Formula; Space group; System; Theory; Result; expt.
wurtzite beryllium selenide; -; -; DFT (PBEsol); "D_calc 4.312 g/cm^3; avg. NN distance r_NN 2.222 Å; unit-cell parameter a 3.620 Å; c 5.971 Å; mean Se-site bond distance (CN = 4) 2.224 Å"; BeSe (sphalerite, F-43m): density 4.315 g/cm³
Nb1 Se4 V1; No. 65; -; DFT (PBE); "D_calc 5.644 g/cm^3; avg. NN distance r_NN 2.510 Å; unit-cell parameter a 8.756 Å; unit cell dimension b 8.862 Å; c 3.486 Å; mean Se-site bond distance (CN = 3) 2.540 Å"; -
Nb3TiC3Si; P3m1; -; DFT (PBE); "D_calc 6.559 g/cm^3; avg. NN distance r_NN 2.250 Å; unit-cell parameter a 3.145 Å; c 23.10 Å; mean radius of the first coordination shell around the titanium site 2.183 Å"; -
Co3 Fe2 Ni1; No. 25; -; DFT (PBEsol); "D_calc 8.992 g/cm^3; avg. NN distance r_NN 2.460 Å; unit-cell parameter a 2.466 Å; unit cell dimension b 3.486 Å; c 7.459 Å; mean Co-site bond distance (CN = 12) 2.470 Å"; -
Cu4 Se3 Tl1; No. 123; -; r2SCAN meta-GGA; "D_calc 7.434 g/cm^3; avg. NN distance r_NN 2.559 Å; unit-cell parameter a 3.910 Å; c 10.16 Å; mean Tl-site bond distance (CN = 8) 3.431 Å"; a = 3.976 Å (300 K, powder X-ray diffraction)
C1 Hf2 Si1; No. 166; -; DFT (PBE); "D_calc 10.55 g/cm^3; avg. NN distance r_NN 2.414 Å; unit-cell parameter a 3.297 Å; c 19.92 Å; mean Hf-site bond distance (CN = 3) 2.285 Å"; -
β-silicon nitride; No. 176; initial symmetry P63/m; DFT (PBE); "D_calc 3.104 g/cm^3; avg. NN distance r_NN 1.750 Å; unit-cell parameter a 7.686 Å; c 2.934 Å; shortest Si nearest-neighbor distance 1.748 Å"; density 3200 kg/m³ (β), a = 7.608, c = 2.911 Å (β (hP14))
magnesium telluride; No. 225; -; DFT (PBE); "D_calc 4.736 g/cm^3; avg. NN distance r_NN 2.986 Å; unit-cell parameter a 5.973 Å; mean Te-site bond distance (CN = 6) 2.986 Å"; MgTe (phase not stated): density 3.86 g/cm³ (hexagonal)